DFT results

Crystal  Symmetry  Case  experimental value  Method  Remark  Result
Cl₃HRb₄  Imma  -  -  RPBE  -  directionally averaged hole effective mass (harmonic mean) 2.794 m_e
InBAl2As4  Pm  -  -  LDA  -  formation energy from the elements -0.1 eV/atom
As₂EuPd₄Zr  R-3m  P = 2 GPa  -  PBEsol  -  lattice parameter along the a axis 4.548 Å; c-axis length 23.39 Å; density 9.734 g/cm³; mean nearest-neighbour distance 2.660 Å; average nearest-neighbor distance at the 14-coordinate Eu site 3.116 Å
AsGa₃Sb₂  P3m1  -  -  LAK  doubtful  average DOS within approximately ±0.2 eV of the Fermi level 0.013 states/eV per atom
rutile O₂Sn  -  (001)-plane biaxial strain: +1%  -  GLLB-SC  -  directionally averaged hole effective mass (harmonic mean) 2.267 m_e
NiAl2  P21/m  +2.25% shear strain between [100] and [010]  -  PBEsol  -  average DOS within approximately ±0.2 eV of the Fermi level 0.444 states/eV per atom; energy difference ΔE with respect to the unstrained lattice 0.417 meV atom⁻¹; shear stress component 0.472 GPa
FFeO  Pmn2₁  (001)-plane biaxial strain: -3.6%  -  r2SCAN  doubtful  energy difference ΔE with respect to the unstrained lattice 17.50 meV atom⁻¹
ordered VSe₁.₅Te₀.₅  -  two-dimensional crystal, with the lattice vectors of Mo₂Se₃Te  -  HSE06  -  net spin moment 0.3 μ_B/atom
Mg2ZnO3  P-3m1  -3% uniaxial strain along [0001]  -  HSE06@PBE  -  calculated bandgap energy 5.2 eV
YSc2N3  P-3m1  -  -  PET-OMAD-S (machine-learned potential)  -  formation energy from the elements -2.0 eV/atom
Pt3NiGeSi3  Pm  -2% uniaxial strain along [100]  -  PBEsol  -  mean atomic volume 14 Å^3/atom
HfSiO4  Cmmm  +2.4% biaxial strain in the (001) plane, other dimensions held  -  PBE  -  calculated smallest valence-to-conduction band gap at the same k-point 1.768 eV
ordered Mg₀.₅Cd₀.₂₅Zn₀.₂₅O  P3m1  P = 3 GPa  -  PET-MAD-S 1.6 (machine-learned potential)  -  mean atomic volume 13 Å^3/atom
NbSSe  R3m  -  -  r²SCAN+rVV10  -  average DOS within approximately ±0.2 eV of the Fermi level 0.896 states/eV per atom; average Fermi velocity 2.239 10⁵ m/s
AgRb₅Te₃  P-62m  with the lattice vectors of K₅AgTe₃  -  PBEsol  -  mean nearest-neighbour distance 3.152 Å; mean distance between the Rb site and its first-shell neighbors 3.562 Å
AgInBi2  Immm  -2% biaxial strain in the (001) plane  -  PBE  -  longest Bi–X distance (X = first-shell neighbor) 3.470 Å; out-of-plane strain normal to (001) 2.687 %
InS  -  two-dimensional crystal, with the lattice vectors of InSe  -  HSE06  -  IP 6.1 eV
C₃Si₅  Pm  -  -  SevenNet-l3i5 (machine-learned potential)  -  mean atomic volume 13 Å^3/atom
BiSb₃SeTe₅  Imm2  (001)-plane biaxial strain: +0.75%  -  PBEsol  -  calculated bandgap energy 0.0 eV
Ag3Sn  P-6m2  -  Ag3Sn (Pmmn): volume = 18.49 Å³/atom (diffraction)  LDA  doubtful  mean atomic volume 18 Å^3/atom
rhombohedral BaO₃Ti  -  [0001] axis strained uniaxially by -1%  unstrained BaO3Ti (P4mm): band gap = 3.2 eV  PBEsol0  -  calculated bandgap energy 4.7 eV
S₂Se₂TiW  -  two-dimensional crystal  -  PBE  doubtful: it includes the strain energy of another functional's geometry  formation energy from the elements -0.8 eV/atom
CuZnO2  R3m  -  -  MACE-MPA-0 (machine-learned potential)  -  mean atomic volume 12 Å^3/atom
C₃GeSi₃Sn  Pm  (010)-plane biaxial strain: -1.6%  -  LDA  -  longest Ge–X distance (X = first-shell neighbor) 2.286 Å; out-of-plane strain normal to (010) 1.181 %
ordered Mg₀.₇₅Cd₀.₂₅O  Pm-3m  -  -  PBEsol  without LO-TO splitting  highest phonon wavenumber at q = 0 (without LO–TO splitting) 568 cm^-1
bcc Fe  Im-3m  -  bulk modulus = 167 GPa (α (bcc), 300 K)  PBEsol  -  B0 223 GPa
HfN₂Pb  P3m1  -  -  PBE+D3(BJ)  doubtful  static εr 12
ordered In₀.₇₅Ga₀.₂₅Se₀.₅S₀.₅  P3m1  P = 1.5 GPa  -  PET-MAD-S 1.6+D3(BJ) (machine-learned potential)  without LO-TO splitting  highest phonon wavenumber at q = 0 (without LO–TO splitting) 304 cm^-1
Pb3GeSSe2Te  -  sheet, +1.5% uniaxial strain along a shortest lattice vector  -  PBE  -  effective mass of electrons 0.14 m_e
AsSbSe₃  -  two-dimensional crystal  -  PBE  doubtful  IP 5.0 eV
Co₂H₄Zr  I4₁/a  -  -  PBE  -  formation energy from the elements -0.2 eV/atom
cubic perovskite AlO₃Y  -  -  -  r2SCAN  without LO-TO splitting  highest phonon wavenumber at q = 0 (without LO–TO splitting) 790 cm^-1